r2SCAN+U+rVV10 predicts that W5Re2O22 (space group P-1) has a formation energy of -2.0 eV/atom.
r2SCAN+rVV10 gives the (111) surface of K2SbOF5 (space group C2/m) a surface energy of 0.3 J/m2.
r²SCAN gives Bi2Ti4O11 (space group C2/c) a volume of 12 Å³/atom. When it is measured, the volume is 12.19 Å³/atom (diffraction).
r²SCAN gives Mn2AlO6 (space group Cmmm) a density of 4.73 g/cm³, an energy above competing phases of 84 meV/atom, a cohesive energy of 5.19 eV/atom and a states at Fermi level of 0.31 per eV per atom.